At the DFT (PBEsol) level, InN (+0.75% [11-20]/[0001] shear strain) (remark: without LO-TO splitting) shows a top optical phonon of 561 cm-1. When InN (F-43m) is measured, the highest zone-centre phonon is 457 cm⁻¹ (film, Raman scattering).
According to PBE+D3(BJ)-ATM, MgZnAsF in P3m1, #156 (remark: without LO-TO splitting) has a top optical phonon of 388 cm-1.
At the MACE-MPA-0 (machine-learned potential) level, In5AlPSb5 in Cm (remark: without LO-TO splitting) shows a top optical phonon of 288 cm-1.
At the SevenNet-l3i5 (machine-learned potential) level, BaSrNBr in R3m (remark: without LO-TO splitting) shows a top optical phonon of 325 cm-1.
According to rigid-ion Morse (force field), CuAlO2 in Pna21, #33 (remark: doubtful: it relaxed to a cell whose proportions differ from the given one's by over 8%; without LO-TO splitting) has a top optical phonon of 832 cm-1. Measurements on CuAlO2 (delafossite, R-3m) find a highest zone-centre phonon of 767 cm⁻¹ (powder, Raman spectroscopy).
At the DFT (PBE) level, GaAlN2 in P4/mmm (remark: without LO-TO splitting) shows a top optical phonon of 626 cm-1.
At the DFT (PBE) level, cubic ZnS (remark: without LO-TO splitting) shows a top optical phonon of 261 cm-1. Measurements on it find a highest zone-centre phonon of 277 cm⁻¹ (Raman scattering at room temperature).
At the revPBE level, GaAlCO in P3m1, #156 (+3.6% uniaxial strain parallel to [0001]) (remark: without LO-TO splitting) shows a top optical phonon of 651 cm-1.
According to DFT (PBE), tetragonal PbTiO3 (at 8 GPa) (remark: without LO-TO splitting) has a top optical phonon of 600 cm-1. As measured, PbTiO3 (tetragonal perovskite, P4mm) at ambient pressure has a highest zone-centre phonon of 626.8 cm⁻¹ (ceramic, 300 K, unpolarised Raman).
At the GFN1-xTB (tight binding) level, GaAs (-1% uniaxial strain parallel to [111]) (remark: without LO-TO splitting) shows a top optical phonon of 219 cm-1. Experimentally, unstrained GaAs (F-43m) has a highest zone-centre phonon of 269.1 cm⁻¹ (polycrystal, 295 K, micro-Raman).
According to AM05, hexagonal-diamond Ge in P63/mmc, #194 (+2.4% uniaxial strain parallel to [11-20]) (remark: without LO-TO splitting) has a top optical phonon of 282 cm-1. When unstrained Ge (4-layer polytype, P63/mmc) is measured, the highest zone-centre phonon is 299 cm⁻¹ (powder, Raman).
At the DFT (LDA) level, GaP ((110) plane strained biaxially by +2%, remaining dimensions unchanged) (remark: without LO-TO splitting) shows a top optical phonon of 354 cm-1. In the lab, unstrained GaP (zincblende, F-43m) shows a highest zone-centre phonon of 365 cm⁻¹ (quoted experimental phonon frequency).